In2Ga3P5 in C2 by GFN1-xTB (tight binding) → bulk modulus 72 GPa
AgLiNa6S4 in #12 by DFT-PBE (remark: doubtful: it includes the strain energy of another functional's geometry) → formation energy -1.1 eV/atom
ThP2C in #166 by DFT-PBEsol (remark: without LO-TO splitting) → highest zone-center phonon 1133 cm-1
Sn2In2Cu in #15, -1.5% uniaxial strain along [010] by DFT-PBEsol → calculated band gap 0.0 eV
MoZrS4 in #187 by rev-vdW-DF2 → lattice constant a 3.356 Å, lattice constant c 12.23 Å, density 4.390 g/cm³, mean distance to the nearest neighbour 2.495 Å, shortest distance from Zr to its first shell of neighbours 2.534 Å, longest distance from Zr to its first shell of neighbours 2.534 Å
SnZnO3 in #161, -2.4% biaxial strain in the (0001) plane by rigid-ion Morse (force field) → volume 11 Å³/atom
2H beta-GaSe by PBE+D3(BJ) → lattice constant a 3.777 Å, lattice constant c 15.97 Å, density 5.007 g/cm³, mean distance to the nearest neighbour 2.467 Å [measured: a = 3.749, c = 15.907 Å, density 5.03 g/cm³ (hexagonal)]
ordered NaTa0.5Nb0.5O3 in #146 by DFT-PBE → volume 12 Å³/atom
CdAgMg2 in #225, at 2 GPa by DFT-PBEsol (remark: without LO-TO splitting) → highest zone-center phonon 238 cm-1
Mo2WN3 in #194, -1.6% biaxial strain in the (0001) plane by WC → calculated band gap 0.0 eV
ZnEu2P2 in #36 by PBE+U → largest spin moment on one atom 6.730 μB
ZrNbAg2 in Amm2 by DFT-PBE → density of states within about 0.2 eV of the Fermi level 0.998 states/eV per atom, mean Fermi velocity 2.975 10⁵ m/s
BN in #42, +2.4% uniaxial strain along [100] by rev-vdW-DF2 (remark: without LO-TO splitting) → highest zone-center phonon 1311 cm-1 [measured: unstrained BN (hexagonal, AA' stacking, P63/mmc): highest zone-centre phonon 1367 cm⁻¹ (infrared spectroscopy)]
TaZnNdPbO6 in #216, at 5 GPa by MACE-MPA-0 (machine-learned potential) → volume 13 Å³/atom
AlYSe3 in #221, at 2.5 GPa by SevenNet-l3i5 (machine-learned potential) → volume 23 Å³/atom
LiRbSO in #156 by DFT-HSE06 → calculated smallest direct gap 2.046 eV
Sn2ZrBa3O9 in #164 by SevenNet-l3i5 (machine-learned potential) → lowest optical phonon at the zone centre (negative if imaginary) 91.56 cm⁻¹
HfZrGe2O8 in P422, +2.4% biaxial strain in the (001) plane, other dimensions held by HSE06@PBE → calculated band gap 5.5 eV
CaCu2O2 in I41/amd, -1% biaxial strain in the (001) plane by DFT-PBE (remark: doubtful) → strain normal to the (001) plane 0.681 %
NiCo in #166 by DFT (LDA) → magnetic moment 1.1 μB/atom [measured: NiCo (Fm-3m): saturation moment per atom 1.2 μB (extrapolated to 0 K and infinite field, magnetic induction)]
ordered BaSi1.5Ge0.5 in #21 by SevenNet-0 (machine-learned potential) → highest zone-centre vibration of the computed cell 345.5 cm⁻¹, energy relative to the Imm2 order -12.43 meV/atom
AgCrTe2 in R3m, +3% biaxial strain in the (0001) plane by DFT (LDA) → volume 25 Å³/atom
wurtzite GaSb in #186, +1.12% shear strain between [1-100] and [11-20] by PET-MAD-S 1.6 (machine-learned potential) → energy relative to the unstrained cell 0.302 meV/atom, shear stress 0.326 GPa
TaNb2WC4 in Pmm2, +4.5% biaxial strain in the (001) plane by MACE-MPA-0 (machine-learned potential) → volume 12 Å³/atom
TaVNb2O10 in Cm, at 5 GPa by rSCAN (remark: doubtful: the cells may differ in a second way, such as a distortion that only some of them made, so their differences needn't come from the stated change) → hole mass (harmonic mean over directions) 1.993 m_e
Ba2CuCrF8 in Fmmm, +1.5% biaxial strain in the (100) plane by PET-OMat-S (machine-learned potential) → energy relative to the unstrained cell 2.235 meV/atom, mean in-plane stress, positive in tension 1.359 GPa
2H-SiC in P63mc, +1.5% biaxial strain in the (0001) plane by DFT-PBE → hole mass (harmonic mean over directions) 0.592 m_e, energy relative to the unstrained cell 8.263 meV/atom, mean in-plane stress, positive in tension 8.186 GPa [measured: unstrained SiC (6H, P63mc): hole mass 1 m_e (single overall value)]
CsCl-type RuAl, -3% uniaxial strain along [111], other dimensions held by DFT-PBE → density of states within about 0.2 eV of the Fermi level 0.741 states/eV per atom, mean Fermi velocity 5.847 10⁵ m/s
Sn3Ge3As8 in R-3m, at 2 GPa by r²SCAN+D3(BJ)-ATM → calculated band gap 0.0 eV
PbHfGe2 in #115 by PW91 (remark: doubtful) → density of states within about 0.2 eV of the Fermi level 0.229 states/eV per atom
Sn3S4Se2 in #8, -2.25% biaxial strain in the (001) plane by r²SCAN+D3(BJ) → hole mass (harmonic mean over directions) 0.631 m_e, energy relative to the unstrained cell 12.51 meV/atom, mean in-plane stress, positive in tension -3.807 GPa
AgW3 in #10, +3% biaxial strain in the (010) plane by PET-OMAD-S (machine-learned potential) → energy relative to the unstrained cell 34.27 meV/atom, mean in-plane stress, positive in tension 10.75 GPa